First-principles data

crystal	space group	system	method	result	measured
Rb2CuTaSe4	Fddd	(010) surface, 6.9 Å film	GGA-PBEsol	theoretical direct gap Eg,dir 2.067 eV	-
monazite-type lead(II) selenate	-	-	r²SCAN	theoretical direct gap Eg,dir 4.166 eV	band gap = 4.3 eV (powder, diffuse reflectance)
BiIn3S6(010) slab	P21/m, no. 11	3.9 Å film	r²SCAN	theoretical direct gap Eg,dir 2.274 eV	-
molybdenum(IV) telluride	P-6m2, no. 187	-	HSE12	theoretical direct gap Eg,dir 1.613 eV; mh* (harmonic average over directions) 0.732 m_0	MoTe2 (P63/mmc): smallest direct gap = 1.06 eV (spectroscopic ellipsometry)
tetragonal zircon bismuth vanadium tetraoxide(100) slab	-	3.7 Å film	HISS+SOC	theoretical direct gap Eg,dir 4.813 eV	-
InGaPSb(010) slab	Cm, no. 8	4.2 Å film	HSE06	theoretical direct gap Eg,dir 2.231 eV	-
BaCaTe4(100) slab	P4/nbm, no. 125	10.3 Å film	GW (G₀W₀@PBEsol)	theoretical direct gap Eg,dir 2.420 eV	-
matlockite-type BaFI(100) slab	P4/nmm, no. 129	11.5 Å film	BLYP	theoretical direct gap Eg,dir 3.562 eV	-
RbTlAu2I4	I222	(010) surface, 12.8 Å film	r²SCAN	theoretical direct gap Eg,dir 3.021 eV	-
K2NaNbSe4	I-42m, no. 121	-	HISS	theoretical direct gap Eg,dir 2.711 eV; mh* (harmonic average over directions) 0.867 m_0	-
SrCaZnP2(010) slab	Cmc21, no. 36	8.0 Å film	HSE06	theoretical direct gap Eg,dir 1.121 eV	-
MgBeZn2Te4(11-20) slab	P3m1, no. 156	6.4 Å film	HISS	theoretical direct gap Eg,dir 3.119 eV	-
cobalt thiophosphate	C2/m, no. 12	2D slab, 2 layers	r2SCAN+rVV10	theoretical direct gap Eg,dir 0.463 eV	-
CdHgS2(10-10) slab	R-3m, no. 166	5.9 Å film	HSE06	theoretical direct gap Eg,dir 1.030 eV	-
Sc2AlNbO7	Cm	-	HSE06	theoretical direct gap Eg,dir 6.040 eV	-
Ba2Se3(010) slab	P-1, no. 2	14.7 Å film	HISS	theoretical direct gap Eg,dir 2.917 eV	-
SnPtO4	C2/m, no. 12	2D slab, 1 layer	sX-LDA	theoretical direct gap Eg,dir 3.931 eV	-
Pb4SnSSe4	I4/m	(100) surface, 9.5 Å film	GGA-PBEsol	theoretical direct gap Eg,dir 0.704 eV	-
TaVO5	P4/n	(100) surface, 13.6 Å film	MS1	theoretical direct gap Eg,dir 2.196 eV	-
Ca4PbTe5(110) slab	I4/mmm, no. 139	9.5 Å film	HISS	theoretical direct gap Eg,dir 1.831 eV	-
silver antimony disulfide(001) slab	P2/c, no. 13	10.8 Å film	HSE12	theoretical direct gap Eg,dir 2.354 eV	bulk AgSbS2 (miargyrite, monoclinic, Cc): band gap = 1.72 eV (powder, diffuse reflectance spectroscopy)
In2Ga2Se3Te	Pm, no. 6	2D slab, 2 layers	HISS	theoretical direct gap Eg,dir 1.792 eV	-
InGaSe2	P3m1, no. 156	2D slab, 2 layers	HSE06@PBE	theoretical direct gap Eg,dir 1.764 eV	-
M-YTaO4	C2/c	(110) surface, 4.7 Å film	HSE06	theoretical direct gap Eg,dir 5.797 eV	bulk YTaO4 (C2/c): band gap = 5.0 eV (transmittance)